Calculated properties

monoclinic Cu2InAlO4 [C2/m, monoclinic], under uniaxial strain of -0.5% in the [100] direction; PBE; volume: 12.4 Å³ per atom
NbV2In [Ama2], +1.5% biaxial strain in the (001) plane, other dimensions held; PBE; density of states within about 0.2 eV of the Fermi level: 1.375 states/eV per atom; energy relative to the unstrained cell: 7.441 meV/atom; mean in-plane stress, positive in tension: 4.667 GPa
trigonal FeAl2F9 [P-3m1, trigonal], (0001) biaxial strain, ε = +2%; PBE; strain normal to the (0001) plane: -2.101 %
trigonal WSeTe [P3m1, trigonal]; HSE06; theoretical smallest direct gap: 0.942 eV
rhombohedral ZnSiN2 [R-3m, rhombohedral], shear strain of +5.4% between the [0001] and [11-20] directions; LDA; mean electron effective mass: 0.37 electron masses
orthorhombic BaGd2Se4 [Pnma, orthorhombic]; PBE+U; formation energy: -2.24 eV per atom
trigonal CuGaO2 [P3m1, trigonal], (0001) biaxial strain, ε = +1%; LDA+U; density of states within about 0.4 eV of the Fermi level: 0.286 states/eV per atom; spin polarisation near the Fermi level: -30.44 %; largest spin moment on one atom: 0.303 μB
tetragonal CdZnTe2 [P-4m2, tetragonal], under biaxial strain of -3% in the (001) plane, other dimensions fixed; PW91; mean electron effective mass: 0.08 electron masses
cubic Li2AgSb [Fm-3m, cubic]; LDA; theoretical band gap: 0.00 eV
monoclinic W2S3Se [P2/m, monoclinic]; r2SCAN+D3(BJ); density: 8.070 g/cm³; mean distance to the nearest neighbour: 2.423 Å; lattice constant a: 5.538 Å; lattice constant b: 3.201 Å; lattice constant c: 12.60 Å; β of the conventional cell: 90.48 °
rhombohedral AsScSe2Te [R3m, rhombohedral]; r2SCAN+D3(BJ); mean electron effective mass: 0.28 electron masses
Sn2PtSSe5, sheet, +1.5% biaxial strain in its plane; PBEsol; theoretical band gap: 1.04 eV
monoclinic Ga5AlN6 [Cm, monoclinic]; PET-OMat-S (machine-learned potential); shear modulus (Hill average): 114.8 GPa; Young's modulus (Hill average): 281.6 GPa; Poisson's ratio (Hill average): 0.227; Vickers hardness (empirical estimate): 17.34 GPa; longitudinal speed of sound in a polycrystal: 7.682 km/s; transverse speed of sound in a polycrystal: 4.568 km/s
orthorhombic TaVO5 [Pmn2_1, orthorhombic], with the lattice vectors of TaNbO5; LDA; hole mass (harmonic mean over directions): 2.391 m_e
trigonal Sn2SSe3 [P-3m1, trigonal], with the lattice vectors of W2SSe3; PBE+D3(BJ) (remark: doubtful); density of states within about 0.4 eV of the Fermi level: 0.606 states/eV per atom
orthorhombic BaSrZr2O6 [Amm2, orthorhombic], (001) biaxial strain, ε = -0.5%; MACE-MPA-0 (machine-learned potential); volume: 15.0 Å³ per atom
cubic Ba2TiNbO6 [Fm-3m, cubic]; SevenNet-l3i5 (machine-learned potential); bulk modulus: 153 GPa
hexagonal InGaS2 [P-6m2, hexagonal]; LDA; volume: 22.9 Å³ per atom
hexagonal MoB2 [P6_3/mmc, hexagonal], (11-20) biaxial strain, ε = +4.5%; PBEsol; volume: 10.0 Å³ per atom [measured: unstrained MoB2 (P6/mmm): volume 8.14 Å³/atom (diffraction)]
L10 NiCu [P4/mmm, tetragonal], (100) biaxial strain, ε = +3%; PBE; lattice constant c: 3.715 Å; density: 8.641 g/cm³; mean distance to the nearest neighbour: 2.452 Å; shortest distance from Ni to its first shell of neighbours: 2.452 Å; longest distance from Ni to its first shell of neighbours: 2.579 Å
monoclinic Ti6CoAs4 [C2/m, monoclinic]; PBE; net magnetic moment: 0.00 μB per atom
monoclinic HfZr2N3 [C2/m, monoclinic], C2/m ordering, 50% unlike pairs; PBEsol; density of states within about 0.4 eV of the Fermi level: 0.303 states/eV per atom; energy relative to the C2/m order with 44% unlike pairs: 3.252 meV/atom
cubic Sn5Ge3 [P-43m, cubic]; PBE; Poisson's ratio (Hill average): 0.250; Vickers hardness (empirical estimate): 3.880 GPa; longitudinal speed of sound in a polycrystal: 3.814 km/s; transverse speed of sound in a polycrystal: 2.203 km/s; elastic Debye temperature: 229.8 K
hexagonal NaMgPt4 [P-6, hexagonal]; PBEsol; volume: 15.4 Å³ per atom
Fe2Co2PdNi [Cm]; EAM (force field); lowest optical phonon at the zone centre (negative if imaginary): 126.2 cm⁻¹
tetragonal HfTi3S8 [P-4m2, tetragonal]; GFN1-xTB (tight binding); bulk modulus: 90 GPa
orthorhombic Bi4O4TeSe [Cmmm, orthorhombic], under uniaxial strain of +1% in the [010] direction; r2SCAN; energy relative to the unstrained cell: 0.461 meV/atom; uniaxial stress, positive in tension: 0.937 GPa
monoclinic LiCaHSnO4 [P2_1, monoclinic]; PBEsol; mean distance from the Sn site to its 4 nearest neighbours: 1.971 Å
orthorhombic Si3GeSn2 [Imm2, orthorhombic], (001) biaxial strain, ε = +2%; GFN1-xTB (tight binding); energy relative to the unstrained cell: 5.231 meV/atom; mean in-plane stress, positive in tension: 1.683 GPa
tetragonal Cd4GeSiO8 [I-4, tetragonal], with the lattice vectors of Zn4GeSiO8; PBE; mean distance to the nearest neighbour: 1.813 Å; mean distance from the Cd site to its 4 nearest neighbours: 2.134 Å
W2MoS5Se, two-dimensional structure; PBE; formation energy: -0.80 eV per atom
B4SbAs2P [P-42m]; PET-OMat-S (machine-learned potential); elastic constant C44: 124.4 GPa